Computed values

With hybrid DFT (HSE06), we obtain for Re1 S3 Se1 W1 [P3m1, no. 156] a maximum local spin moment of 0.545 μ_B.
With r²SCAN0, we obtain for ordered Hf0.25Ti0.75O2 [P2, no. 3] a computed VBM–CBM gap of 5.29 eV.
Calculations on L12-ordered Cu3Au (keeping the Co3Au lattice) with EAM (force field) yield a GH of 33.95 GPa, an E_Hill of 91.99 GPa, a single-crystal elastic constant C11 of 124.2 GPa, a single-crystal elastic constant C12 of 96.37 GPa, a single-crystal elastic constant C44 of 60.75 GPa and a Poisson's ratio (Hill) of 0.355. Experiment gives unstrained Cu3Au (Pm-3m) a C11 of 190.7 GPa (single crystal). Experiment gives unstrained Cu3Au (fcc, Fm-3m) a Young's modulus of 114.74 GPa (polycrystal). Experiment gives unstrained Cu3Au (fcc, Pm-3m) a C12 of 138.3 GPa (single crystal, ordered) and a C44 of 66.3 GPa (single crystal, ordered).
With PET-OMAD-S (machine-learned potential), we obtain for Al3 B1 Ga2 Sb6 [P3m1, no. 156] a lowest zone-centre optic mode frequency (negative when imaginary) of 28.95 cm-1.
Calculations on Mo1 S3 Se3 Sn2 [P3m1, no. 156] (at a pressure of 0.5 GPa) with rev-vdW-DF2 yield a length of lattice vector a of 3.613 angstrom, a unit-cell edge length c of 17.69 angstrom, a D_calc of 5.534 g/cm³, an avg. NN distance rNN of 2.594 angstrom and a mean Mo-site bond distance (CN = 6) of 2.597 angstrom.
With GW (G₀W₀@PBE), we obtain for Mo1 S1 Se1 [P-6m2, no. 187] ((0001) in-plane biaxial strain of +3.6%) (remark: doubtful) a computed direct gap Eg,dir of 1.349 eV.
With DFT (r2SCAN), we obtain for a freestanding sheet of Ge1 Se2 (keeping the TiSe2 lattice) an ionization potential of 5.78 eV.
Calculations on Ag1 Ga4 [Ccce, no. 68] with DFT (r2SCAN) yield an atomic volume of 18.5 Å3/atom.
Calculations on Ir1 Nb2 O8 W1 [Cmm2, no. 35] with DFT-PBE (remark: doubtful) yield a near-Fermi-level density of states (DOS, window half-width ≈ 0.4 eV) of 0.332 states/eV per atom.
Calculations on Ag1 Ga1 O1 S1 [R3m, no. 160] with BLYP yield an atomic volume of 16.0 Å3/atom.
With DFT-PBE, we obtain for Al2PCl [R-3m] a ΔHf of -0.30 eV atom⁻¹.
With PET-OMat-S (machine-learned potential), we obtain for La2FeAl3 [R-3m] a single-crystal elastic constant C44 of 41.82 GPa, a Poisson's ratio (Hill) of 0.271, a longitudinal sound velocity vl (polycrystalline) of 4.762 km/s, a polycrystalline transverse sound velocity of 2.671 km/s and a Debye temperature ΘD from the average sound velocity of 319.7 K.
Calculations on ordered Ge0.25Si0.75 [P21/m, no. 11] (at a pressure of 4.5 GPa) with Tersoff (force field) yield a lowest zone-centre optic mode frequency (negative when imaginary) of 126.9 cm-1.
Calculations on O6 Sn1 Ti2 [C222, no. 21] with SevenNet-0 (machine-learned potential) yield a ΔHf of -2.49 eV atom⁻¹.
With EAM (force field), we obtain for Al2 Cu1 Ni1 [P2/m, no. 10] (remark: doubtful: it relaxed to a cell whose proportions differ from the given one's by over 8%) an atomic volume of 14.2 Å3/atom.
Calculations on WSTe [P-6m2] with PET-MAD-S 1.6+D3(BJ) (machine-learned potential) yield an atomic volume of 21.2 Å3/atom.
With DFT-PBE, we obtain for Al1 Nb1 O4 [P-4m2, no. 115] (at a pressure of 5 GPa) an atomic volume of 9.8 Å3/atom.
Calculations on N1 Zr1 [P63/mmc, no. 194] (uniaxially strained by -2% along [1-100]) with DFT-PBE (remark: doubtful) yield a mean magnitude of the group velocity on the Fermi surface of 4.619 10⁵ m/s.
With DFT-PBE, we obtain for Ta2O5 [Pmmn] (-1% uniaxial strain along [001]) a maximum first-shell Ta–neighbour separation r_max of 2.228 angstrom and a strain averaged over the two transverse directions of 0.146 %.
With HSE06@PBE, we obtain for a freestanding sheet of Br2 Mo1 O2 an ionization potential of 7.71 eV.
With DFT-PBE, we obtain for a freestanding sheet of ordered WS0.5Se1.5 a directionally averaged hole effective mass (harmonic mean) of 0.441 m_0.
Calculations on As2 Fe2 Li1 Zn1 [P4mm, no. 99] (uniaxially strained by +2% along [001]) with DFT-PBE yield a length of lattice vector a of 3.862 angstrom, a unit-cell edge length c of 5.833 angstrom, a D_calc of 6.372 g/cm³, an avg. NN distance rNN of 2.437 angstrom, a shortest center-to-vertex distance in the Fe coordination polyhedron of 2.349 angstrom and a maximum first-shell Fe–neighbour separation r_max of 2.731 angstrom.
Calculations on orthorhombic BaI2 [Pnma, no. 62] with MACE-MPA-0+D3(BJ) (machine-learned potential) yield an atomic volume of 41.6 Å3/atom. As measured, it has a volume of 42.18 Å³/atom (diffraction).
Calculations on beta-GaTe with DFT (LDA) yield a lowest zone-centre optic mode frequency (negative when imaginary) of 18.46 cm-1.